Within r2SCAN, LiNiSb (space group #216) is found to have a total magnetic moment per atom of 0.00 μB per atom.
Within r2SCAN+rVV10, Cs₂TeSe₂S₂ (space group #12) is found to have a formation energy of -0.78 eV atom⁻¹.
Na2SrSbH (space group P42/mmc) was studied in r2SCAN+rVV10, where its electron effective mass equals 0.38 m_e.
Within r2SCAN+rVV10, CaInN (space group P63mc) is found to have a calculated density of 5.07 g/cm³, an energy above the lowest-energy combination of other phases of 145 meV atom⁻¹ and a cohesive energy (E_coh) of 3.87 eV atom⁻¹.
Within r2SCAN+rVV10, 2H-lead iodide (space group #164) is found to have a barrier height for layer gliding of 1.29 meV/Å^2 and an interlayer slip barrier (harder-to-shear interface if there are two) of 1.29 meV/Å^2.
Ge5H2I2 (space group P-3m1) was studied in r2SCAN+D4, where its formation energy equals -0.04 eV atom⁻¹.
Within HSE06, cesium borohydride (space group #129) is found to have a calculated band-gap energy of 7.32 eV.
Within r2SCAN, Li₂BaSnSe₄ (space group #121) is found to have a total magnetic moment per atom of 0.00 μB per atom.
Na₂MgSiO₄ (space group #7) was studied in crystal optics for second-harmonic generation (r2SCAN's bands, shifted to HSE06's gap), where its shortest phase-matched second-harmonic wavelength equals 674 nm and its Δn at 1064 nm equals 0.010.
CaPb2P2 (space group P63/mmc) was studied in r2SCAN+rVV10 (remark: without LO-TO splitting), where its highest-frequency Γ mode without LO–TO splitting equals 315 1/cm.
KHg2Ga2 (space group I4/mmm) was studied in PBE, where its mean atomic volume equals 27.4 Å³ per atom.
Within r2SCAN+rVV10, Tl3IBr2 (space group Cmcm) is found to have an energy separation between the highest and second-highest valence bands at the VBM k-point of 0.10 eV, a minimum interband spacing to the next-higher band over near-edge electron states of 0.20 eV, a smallest separation ΔE_min to the next band for near-edge hole states of 0.00 eV and an average in-plane hole effective mass of 0.35 m_e.
Zr₅CdPb₃ (space group #193) was studied in PBEsol, quasi-harmonic to first order, where its αL (directional mean, 300 K, PBEsol) equals 10.3 ppm/K, its mean linear CTE (300–1000 K, PBEsol) equals 10.8 ppm/K, its mode-averaged Grüneisen parameter at room temperature calculated with the PBEsol functional equals 1.78 and its isochoric thermal pressure coefficient at room temperature calculated with the PBEsol functional equals 3.30 MPa/K.
NaPtGa (space group #62) was studied in r2SCAN, for the best-conducting or the mean polarisation, where its first plasmon energy Ep (best-conducting or mean polarisation) equals 7.72 eV.
Hg₃ScOF₇ (space group #156) was studied in r2SCAN+D4, where its formation energy equals -2.21 eV atom⁻¹.
Within r2SCAN+rVV10, Mg₃Si₆P₈ (space group #212) is found to have a calculated band-gap energy of 2.19 eV.
Within r2SCAN+rVV10, LiScSe₂ (space group #166) is found to have a calculated density of 4.29 g/cm³, an energy above the lowest-energy combination of other phases of -70 meV atom⁻¹ and a cohesive energy (E_coh) of 4.65 eV atom⁻¹.
BaCaGe (space group #129) was studied in HSE06 with spin-orbit coupling, where its SOC-included electronic gap at the HSE06 level equals 0.36 eV and its E_inv (HSE06, negative for inverted bands) equals 0.36 eV.
Within r2SCAN, of the electrons alone, at long wavelengths, Rb2TiO3 (space group P21/m) is found to have an index of refraction of 1.768 and a double refraction of 0.042.
Within r2SCAN+rVV10 with independent particles and G0W0's gap, CaLa₂GeCl₄ (space group #166) is found to have an IPA optical dielectric constant of 7.23.
C11b Zr₂Pd was studied in PBEsol, where its room-temperature resistivity equals 20.5 μΩ·cm.
Na₂MgGeS₄ (space group #7) was studied in a fit to the RPA's screening (on r2SCAN's bands), where its range-separation parameter equals 1.20 Å⁻¹.
Within r2SCAN, Cs₃Rh₆Bi₂As₄ (space group #107) is found to have a total magnetic moment per atom of 0.00 μB per atom.
Within the Bethe-Salpeter equation (on r2SCAN's bands), BaZnOS (space group Cmcm) is found to have an Eb^BSE (lowest singlet exciton) of 0.167 eV, an energy difference ΔE between the first non-dark singlet state and the lowest singlet state of 0.000 meV and an exciton singlet–triplet splitting of 17.1 meV.
Within r2SCAN+rVV10, MgRhH (space group #139) is found to have a total magnetic moment per atom of 0.00 μB per atom.
CaMgSn₂O₆ (space group #146) was studied in r2SCAN, where its electron effective mass equals 0.35 m_e.
NaAlSnSe₄ (space group #82) (without spin polarization) was studied in r2SCAN+rVV10, where its calculated minimum vertical gap between the valence and conduction bands equals 1.28 eV.
α-sodium antimony disulfide was studied in r2SCAN+rVV10, where its calculated Kane energy EP of the lowest direct interband transition equals 0.00 eV and its calculated blueshift of the optical absorption onset from the electronic band gap equals 0.39 eV.
CdSb₂O₄ (space group #12) was studied in r2SCAN+rVV10, where its Fröhlich coupling constant for holes equals 2.69, its Fröhlich polaron binding energy for holes equals 141.8 meV, its zero-frequency permittivity ε(0) used in polaron modelling equals 16.0 and its ⟨ħω_LO⟩ equals 53 meV.
Within r2SCAN+D4, metaboric acid (space group #5) is found to have a total magnetic moment per atom of 0.00 μB per atom.
Within r2SCAN, barium calcium carbonate (space group #148) is found to have a mean atomic volume of 14.2 Å³ per atom. Experiment gives BaCa(CO3)2 (P21) a volume of 13.45 Å³/atom (diffraction).
Within PBEsol, from the optical spectrum, niobium dioxide (space group #60) (wavelength: 633, thickness: 200) is found to have a Drude plasma frequency of 2.96 eV.